First-principles data

PBEsol run on CuGePS [R3m] (remark: without LO-TO splitting) finished: highest phonon wavenumber at q = 0 (without LO–TO splitting) = 398 cm⁻¹
r²SCAN run on orthorhombic As2FeV [Pmc21], up-up-down-down magnetic structure finished: N(E) within ~0.4 eV of E_F = 0.714 states/eV per atom, largest on-site spin moment = 2.319 μB
vdW-DF3-opt2 run on orthorhombic FI5Zr2 [Amm2] finished: volume = 37 A^3/atom
PBEsol run on rhombohedral ordered Mg0.25Hg0.75S [R3m], under biaxial strain of +1.6% in the (0001) plane finished: calculated VBM–CBM gap = 0.0 eV
r²SCAN run on tetragonal Al5Mn4Ni [P4/mmm] finished: N(E) within ~0.2 eV of E_F = 0.466 states/eV per atom, spin polarization near E_F = -25.56 %, largest on-site spin moment = 2.849 μB
SevenNet-0+D3(BJ) (machine-learned potential) run on tetragonal HfN2OTi [I4mm] finished: E_form = -2.1 eV atom⁻¹
AM05 run on monoclinic HfMoS8Sn2 [C2/m] (remark: doubtful: it includes the strain energy of another functional's geometry) finished: E_form = -0.7 eV atom⁻¹
SevenNet-l3i5 (machine-learned potential) run on tetragonal CGe2Mn2Zr2 [I4/mmm] finished: volume = 15 A^3/atom
GFN1-xTB (tight binding) run on tetragonal ordered Si0.125Ge0.875 [P-4m2], pressurized to 4.5 GPa finished: volume = 23 A^3/atom
BEEF-vdW run on orthorhombic Au2Lu [Cmmm], in the UAu2 lattice finished: N(E) within ~0.4 eV of E_F = 0.631 states/eV per atom
r²SCAN run on rhombohedral Co2NiSi2 [R3m] finished: E_form = -0.3 eV atom⁻¹
r²SCAN run on monoclinic AsBiNbTa [Cm] finished: volume = 20 A^3/atom
r2SCAN+rVV10 run on tetragonal AlGaIr4Ni2 [P4/mmm] (remark: doubtful) finished: VRH shear modulus G = 91.63 GPa, Hill-averaged Young's modulus = 246.8 GPa, elastic tensor component C11 = 413.5 GPa, elastic tensor component C12 = 161.0 GPa, elastic tensor component C13 = 230.8 GPa, elastic tensor component C33 = 343.3 GPa
PBEsol run on trigonal STe2Zn3 [P3m1], under uniaxial strain of +0.5% in the [1-100] direction finished: strain energy E_s = 0.095 meV per atom, uniaxial stress σ (positive in tension) = 0.334 GPa
HSE06 run on Ta5W2 [C2/m], -1% biaxial strain in the (001) plane finished: volume = 17 A^3/atom
PBEsol run on orthorhombic HLi2PSr [Cmcm] finished: volume = 16 A^3/atom
SevenNet-0 (machine-learned potential) run on monoclinic O6SnSr2Zr [C2/m] finished: E_form = -2.8 eV atom⁻¹
PBEsol run on MnFe2Zn [P4/mmm] finished: calculated VBM–CBM gap = 0.0 eV
rev-vdW-DF2 run on trigonal Al2Ca2S5 [P-3m1] finished: E_form = -1.7 eV atom⁻¹
r²SCAN run on tetragonal As2GePb [I-42d], pressurized to 1 GPa finished: volume = 26 A^3/atom
PET-OMAD-S (machine-learned potential) run on MAX-phase niobium gallium carbide finished: E_form = -0.6 eV atom⁻¹
r2SCAN+D3(BJ) run on trigonal HfS4Se6Sn4 [P3m1], under biaxial strain of +2% in the (0001) plane finished: lattice strain Δd/d_0 of the (0001) planes = -1.555 %
MACE-MPA-0 (machine-learned potential) run on Ta6Bi2P [P-62m] finished: E_form = 0.0 eV atom⁻¹
r2SCAN+rVV10 run on tetragonal CuRuW [I4mm], under biaxial strain of +2% in the (110) plane, other dimensions fixed finished: N(E) within ~0.2 eV of E_F = 0.970 states/eV per atom, avg. Fermi velocity v_F = 2.060 10⁵ m/s
HSE06 run on tetragonal Al2Cu2Pd2TiZr [P-4m2], under uniaxial strain of +1.5% in the [001] direction finished: calculated VBM–CBM gap = 0.0 eV
r²SCAN run on Ti3GeO [Pm-3m] finished: N(E) within ~0.2 eV of E_F = 0.706 states/eV per atom, spin polarization near E_F = -18.93 %, VRH shear modulus G = 72.94 GPa, Hill-averaged Young's modulus = 189.3 GPa, elastic tensor component C11 = 286.6 GPa, elastic tensor component C12 = 90.26 GPa
SevenNet-0+D3(BJ) (machine-learned potential) run on monoclinic CS8Si3 [C2] finished: bulk modulus K = 21 GPa
PET-MAD-S 1.6 (machine-learned potential) run on orthorhombic AgLi2Sb [Amm2] finished: volume = 25 A^3/atom [measured: AgLi2Sb (F-43m): volume 17.83 Å³/atom (diffraction)]
r²SCAN run on monoclinic C3NSi2Ti8 [Cm] finished: volume = 13 A^3/atom
HSE06 run on cubic FeInRuV [F-43m] (remark: doubtful) finished: calculated min. direct gap = 1.556 eV
r²SCAN run on orthorhombic Br3ClI2Rb2W [Fmm2], under uniaxial strain of +1% in the [100] direction finished: maximum first-shell bond length around rubidium = 3.907 angstrom
SevenNet-l3i5+D3(BJ) (machine-learned potential) run on C8H5ClN4 [P-1], at 3 GPa finished: volume = 9 A^3/atom